DFT (PBEsol) gives tetragonal ordered W₀.₅Mo₀.₅O₃ (P4cc, #103) ((001)-plane biaxial strain: -0.75%) a strain energy per atom of 0.972 meV atom⁻¹ and a mean in-plane stress (negative in compression) of -1.186 GPa. DFT (LDA) gives In2GaAlO6 (R3) (remark: doubtful: it includes the strain energy of another functional's geometry) a ΔE_f of -2.46 eV per atom. PET-OMat-S (machine-learned potential) predicts that Y5InN6 (C2/m) has a V/N of 14.5 Å^3/atom. DFT (LDA) gives tetragonal InTl (P4/mmm, #123) a V/N of 26.2 Å^3/atom. MACE-MPA-0 (machine-learned potential) predicts that tetragonal VHfO₄ (P4̄2₁m, #113) ((001)-plane biaxial strain: +2%, cell clamped out of plane) has a strain energy per atom of 9.356 meV atom⁻¹ and a mean in-plane stress (negative in compression) of 5.658 GPa. GFN1-xTB (tight binding) predicts that CuPt-ordered Ga₀.₅Al₀.₅As (+3% uniaxial deformation along [11̄00]) has a frequency of the lowest Γ-point optical mode (negative values denote imaginary frequencies) of 42.27 cm⁻¹. LAK gives orthorhombic MnSiN₂ (manganese silicon nitride) (Pna2₁, #33) ((010)-plane biaxial strain: +0.5%) a net spin moment of 0.00 μB per atom. r2SCAN+D3(BJ) predicts that trigonal ordered Sn₀.₅Ge₀.₅Se₂ (P3̄m1, #164) (+2.4% uniaxial deformation along [0001]) has a unit-cell edge length a of 3.706 Å, a c lattice constant of 12.64 Å, a crystal density of 5.604 g/cm^3, a mean NN distance of 2.637 Å, a smallest first-neighbour distance of tin of 2.682 Å and a maximum distance from Sn to its first-shell neighbors of 2.682 Å. PBE+D3(BJ) gives orthorhombic In₃NSb₂ (Immm, #71) (under 4.5 GPa pressure) a maximum distance from In to its first-shell neighbors of 2.668 Å and a volume change of -6.923 %. DFT (PBEsol) predicts that orthorhombic Mo₂Ti₂CN (Imm2, #44) ((100)-plane biaxial strain: +1.6%) has a maximum distance from N to its first-shell neighbors of 2.136 Å and an out-of-plane strain ε_⊥ for the (100) orientation of -0.863 %. DFT (PBEsol) predicts that rhombohedral HfSiC₂ (R3m, #160) (remark: doubtful) has an effective mass of electrons of 0.60 m0. DFT (PBEsol) predicts that rock-salt yttrium(III) nitride (Fm3̄m, #225) ((001)-plane biaxial strain: +0.8%) has a strain energy per atom of 1.936 meV atom⁻¹ and a mean in-plane stress (negative in compression) of 3.017 GPa. DFT (PBEsol) predicts that K4SrSe2I2 (P4/mmm) has a V/N of 45.3 Å^3/atom. DFT (r2SCAN) predicts that HgSiSb2 (R3m) has an electronic DOS in a window of about ±0.2 eV centered on the Fermi energy of 0.319 states/eV per atom. DFT (PBEsol) gives MgAlCH (P4/mmm) (-0.75% uniaxial strain along [110]) (remark: without LO-TO splitting) an ω_max(Γ) of 930 cm⁻¹. revPBE gives 6H-carborundum a V/N of 10.7 Å^3/atom. As measured, it has a volume of 10.36 Å³/atom (6-layer polytype, diffraction).